DFT results

TiPt6Sn (P4/mmm) by PET-OMat-S (machine-learned potential) → cell volume per atom 16 Å^3/atom
Ti-Ru-Zn compound Ti3RuZn2 (#139), I4/mmm order with 67% unlike pairs by PET-OMat-S (machine-learned potential) → cell volume per atom 15 Å^3/atom
C2H3P (#36), at 4.5 GPa by HSE06+D3 → min. optical phonon freq. at Γ (imag. as negative) 103.6 cm-1
Bi2GdO4Cl (#123), -3% biaxial strain in the (001) plane, other dimensions held by hybrid DFT (HSE06) → net spin moment 0.9 μB per atom
C28H10F8S4 (P21/c) by HSE06+D3 → calculated E_g^dir 2.478 eV
HfTaV2C4 (C2/m) by DFT (r2SCAN) → a-axis length 10.17 Å, unit-cell edge length b 3.090 Å, c lattice constant 5.360 Å, volumetric mass density 10.21 g/cc, mean NN distance 2.139 Å, β (conventional cell) 100.2 deg
KInO2 (potassium indium oxide) (#166) by DFT (PBEsol) → volumetric mass density 4.567 g/cc, mean NN distance 2.265 Å, a-axis length 3.342 Å, c lattice constant 20.97 Å, mean distance d_avg of the 2 nearest atoms from the K site 2.393 Å
carborundum (#156), -1% biaxial strain in the (11-20) plane by DFT (PBEsol) → effective mass of electrons 0.35 m_0 [expt.: unstrained SiC (α, wurtzite, P63mc): electron mass 0.6 m_e]
Fe-Co-Mn compound Fe2CoMn3 (#10), on the lattice of Fe2CoPt3 by DFT (PBEsol) → net spin moment 2.7 μB per atom
Ti2PtNiSi2 (R3m) by DFT (PBEsol) → bulk elastic modulus 174 GPa
GaIn2BAs4 (#121) by MACE-MPA-0 (machine-learned potential) → min. optical phonon freq. at Γ (imag. as negative) 70.36 cm-1
Ga2ScAlO6 (C2/m) by SCAN → hole conductivity effective mass (directional harmonic mean) 1.178 m_0
C15 Co2Y by PBEsol+SOC → net spin moment 0.5 μB per atom [expt.: Co2Y (amorphous): saturation moment per atom 1.07 μB (per Co atom, extrapolated to 0 K)]
Ru-Ir compound Ru3Ir (#156), -3.6% biaxial strain in the (0001) plane by DFT (PBEsol) → a-axis length 2.603 Å, c lattice constant 26.18 Å, volumetric mass density 16.06 g/cc, mean NN distance 2.601 Å, shortest Ru–X distance (X in the first shell) 2.593 Å, longest Ru–X distance (X = first-shell neighbor) 2.688 Å
Fe-Re compound Fe7Re6 (#166) by PET-OMat-S (machine-learned potential) → min. optical phonon freq. at Γ (imag. as negative) 91.72 cm-1
Cs2NaVI6 (cesium sodium vanadium iodide) (#164), +1.5% shear strain between [1-100] and [0001] by hybrid DFT (HSE06) → largest atomic spin magnetic moment 1.996 Bohr magnetons
Y3TaS7 (yttrium tantalum sulfide) (#63) by r2SCAN-L → hole conductivity effective mass (directional harmonic mean) 0.886 m_0
Sb4SSeTe4 (#8) by rVV10 (remark: doubtful: the gap is so narrow that the bands may be inverted) → effective mass of electrons 0.20 m_0
Zr2Nb2B3 (zirconium niobium boride) (#12), on the lattice of Zr2Nb2C3 by DFT (PBEsol) → calculated energy band gap 0.0 eV
LuBiK2F8 (P4/mmm) by hybrid DFT (HSE06) → calculated E_g^dir 6.876 eV
ZnMgSSe (#160) by r2SCAN+SOC → hole conductivity effective mass (directional harmonic mean) 0.446 m_0
Hf-Ru-Rh-In compound HfRuRhIn (#215), +1.5% biaxial strain in the (111) plane by hybrid DFT (HSE06) → calculated energy band gap 0.0 eV
Ni-Pd-Au-Sn compound Ni8PdAuSn2 (#2), at 7.5 GPa by WC → density of states within about 0.4 eV of the Fermi energy 1.257 states/eV per atom
LiMgFeO3 (lithium magnesium iron oxide) (#44), +1.5% uniaxial strain along [001] by SCAN → calculated energy band gap 1.4 eV
calcium boride (#221) by DFT (r2SCAN) → G_VRH 92.86 GPa, aggregate Young's modulus Y (VRH) 232.2 GPa, single-crystal elastic constant C11 450.8 GPa, single-crystal elastic constant C12 7.22 GPa, single-crystal elastic constant C44 47.09 GPa, Poisson's ratio (Voigt–Reuss–Hill average) 0.250 [expt.: Young's modulus 451 GPa (298 K)]
NaNCO (#160) by DFT (PBEsol) → cell volume per atom 14 Å^3/atom [expt.: volume 13.93 Å³/atom (diffraction)]
Ba2RuFeO6 (barium ruthenium iron oxide) (#225) by WC (remark: doubtful: it includes the strain energy of another functional's geometry) → ΔE_f -1.9 eV/atom
CsRb3Zn2Sn2 (Pm) by DFT (LDA) → calculated E_g^dir 0.389 eV
Co3Al2B2 (cobalt aluminum boride) (#65) by DFT (r2SCAN) → min. optical phonon freq. at Γ (imag. as negative) 125.4 cm-1
TiRh4Zn2Ge (titanium rhodium zinc germanide) (#123), P4/mmm order with 100% unlike pairs by vdW-DF-cx → calculated energy band gap 0.0 eV
MgBeHg2Te4 (magnesium beryllium mercury telluride) (#156) by DFT (PBEsol) → ΔE_f -0.3 eV/atom
CuBS2 (I-42d), +1.6% biaxial strain in the (100) plane, other dimensions held by PET-OMAD-S (machine-learned potential) → strain energy per atom 5.678 meV per atom, average in-plane stress (tensile positive) 4.018 GPa